When the Pd5PtSi3(010) surface (#38) (d_slab = 16.7 Å) is calculated with GGA-PBEsol, the N(E) within ~0.2 eV of EF is 0.221 states/eV per atom.
We ran GGA-PBE on neutral Vac_Li (next to 12 Li) in SrLi4 (#194) (30-atom supercell, Li-rich conditions) and found that its defect formation energy is 0.34 eV.
When double perovskite Ba2LiReO6 (Fm-3m) is calculated with GGA-PBE (remark: doubtful), the mh* (harmonic average over directions) is 2.423 mₑ.
When the NiAs-type vanadium phosphide(10-10) surface (d_slab = 5.3 Å) is calculated with rVV10, the work function Φ is 5.02 eV.
We ran GGA-PBEsol on the Al9Pt2(001) surface (#14) (d_slab = 13.2 Å) and found that its avg. NN distance rNN is 2.520 Å, its slab thickness d between the centres of the outermost atoms is 12.81 Å and its closest atom–atom distance is 2.424 Å.
When the AlB2-type magnesium diboride(11-20) surface (#191) (d_slab = 10.6 Å) is calculated with vdW-DF-cx, the N(E) within ~0.2 eV of EF is 0.297 states/eV per atom.
We ran GGA-PBE on S substituting for Br in PbFBr (P4/nmm) (1 in 8) (remark: doubtful: it includes the strain energy of another functional's geometry) and found that its substitution energy E_sub is 2.42 eV.
We ran GGA-PBE on fcc calcium (#225) and found that its mean atomic volume is 42.2 Å³/atom. Measurements on Ca (Fm-3m) find a volume of 43.34 Å³/atom (diffraction).
When Sb_Se in VSe2 (vanadium diselenide) (#164) (+1.5% biaxial strain in the (0001) plane, 1/16 doping) is calculated with LDA (remark: doubtful), the net spin magnetic moment per cell is 1.646 μ_B.
When a 2D sheet of ordered CdI0.25Br1.25Cl0.5 is calculated with PBE0@PBE (remark: doubtful), the VBM depth below vacuum is 7.94 eV.
When neutral Se_Te in ordered ZnSe0.5Te0.5 (#8) (-1.5% biaxial strain in the (11-20) plane, 32-atom supercell) is calculated with r2SCAN+rVV10, the calculated largest energy gap near the Fermi level is 1.095 eV and the calculated occupied-unoccupied gap is 1.095 eV. When undoped ZnSe0.5Te0.5 (alloy, F-43m) is measured, the band gap is 2.12 eV.
We ran LDA on the FeSi-type manganese monosilicide(001) surface (d_slab = 6.8 Å) and found that its net magnetic moment μ is 0.92 μB/atom.
When brookite titania (#61) is calculated with GGA-PBEsol, the calculated VBM–CBM gap is 2.30 eV. Measurements on it find a band gap of 3.1 eV (brookite).
When a 2D sheet of SnPbNF (#25) (2-layer-thick film) is calculated with LDA, the calculated VBM–CBM gap is 0.00 eV.
When CdCoAs (#129) is calculated with MACE-MPA-0 (machine-learned potential), the mean atomic volume is 17.0 Å³/atom.
When the (110) surface of rock-salt SrSe (Fm-3m) (8.8 Å film) is calculated with r²SCAN, the EA is 1.91 eV. In experiments on SrSe (Fm-3m), the electron affinity is 1.77 eV (temperature dependence of conductivity and thermionic emission).